DFT results

PBEsol gives rhombohedral GdGa₂AlO₆ (R3) a formation energy of -2.6 eV/atom.
LDA predicts that tetragonal ordered BaZr₀.₅Ti₀.₅O₃ (P4/mmm) (4 GPa) has a lattice constant a of 4.036 Å, a lattice constant c of 8.004 Å, a density of 6.493 g/cm³, a mean distance to the nearest neighbour of 2.138 Å, a shortest distance from Zr to its first shell of neighbours of 2.018 Å and a longest distance from Zr to its first shell of neighbours of 2.094 Å.
MACE-MPA-0+D3(BJ) (machine-learned potential) gives MgCd2SeTe2 (Cm) (-1.5% uniaxial strain along [010]) a volume of 32 Å³/atom.
mBJ gives tetragonal Ba₂PbSn₃O₉ (P4/mmm) (7.5 GPa) a computed smallest direct gap of 3.798 eV.
PBE gives orthorhombic WVO₄ (Cmmm) (under biaxial strain of +0.5% in the (010) plane) a computed band gap of 0.0 eV.
r²SCAN gives Ta3GeSn2 (P3m1) a volume of 23 Å³/atom.
PBEsol gives trigonal Ti₃Ta₂ (P3m1) a volume of 17 Å³/atom.
SevenNet-l3i5+D3(BJ) (machine-learned potential) gives rhombohedral MoS₂ an elastic constant C44 of 13.27 GPa and a Poisson's ratio (Hill average) of 0.296. When it is measured, the C44 is 16.9 GPa (3-layer polytype, Raman interlayer shear modes).